Crystal  Symmetry  System  measured  Theory  Remark  Result
rhombohedral KRuF6  R-3  -  -  HISS  without LO-TO splitting  highest optical phonon frequency at Γ 705 cm-1
orthorhombic ordered Mg0.4Cd0.6S  Imm2  (100)-plane biaxial strain: +1%  -  SevenNet-l3i5+D3(BJ) (machine-learned potential)  -  strain energy Es 1.163 meV per atom; average in-plane stress (σxx + σyy)/2 (tensile > 0) 0.784 GPa
rhombohedral Cs2SeN2  R-3m  -  -  PBEsol  -  directional harmonic mean hole mass ⟨1/mh*⟩⁻¹ 1.434 mₑ; Voigt–Reuss–Hill shear modulus 9.03 GPa; Hill-averaged Young's modulus 22.60 GPa; stiffness matrix element C11 26.29 GPa; stiffness matrix element C12 10.55 GPa
rhombohedral SrLa2SnO6  R3  in the CaLa2SnO6 lattice  -  HSE06  -  calculated energy band gap 5.6 eV
TiO  P-62m  +4.5% biaxial strain in the (0001) plane, other dimensions held  -  PET-OMat-S (machine-learned potential)  -  softest optical mode frequency at q = 0 (negative if unstable) 231.5 cm-1
orthorhombic LiNO2  Amm2  -  -  HSE06  doubtful: it relaxed to a cell whose proportions differ from the given one's by over 8%  calculated energy band gap 3.0 eV
tetragonal ZnAlBSe4  I-4  -  -  HSE06  doubtful  directional harmonic mean hole mass ⟨1/mh*⟩⁻¹ 0.958 mₑ
orthorhombic SiC  Imm2  -  -  r2SCAN  -  largest Si–ligand distance in the first coordination shell 1.954 angstrom
monoclinic Nb2O5  C2/m  +3% strain along [001], no Poisson relaxation  unstrained Nb2O5 (orthorhombic T-phase, Pbam): band gap = 3.42 eV (powder, UV-vis spectroscopy)  HSE12s  -  calculated smallest direct gap 4.388 eV
orthorhombic CsRbPdCl4  Pmmm  -  -  WC  -  V/N 34 A^3/atom
Au4BC  P4/mmm  -  -  HSE06  -  V/N 15 A^3/atom
tetragonal BaNiSnGe2  I4mm  -  -  PBEsol  -  V/N 21 A^3/atom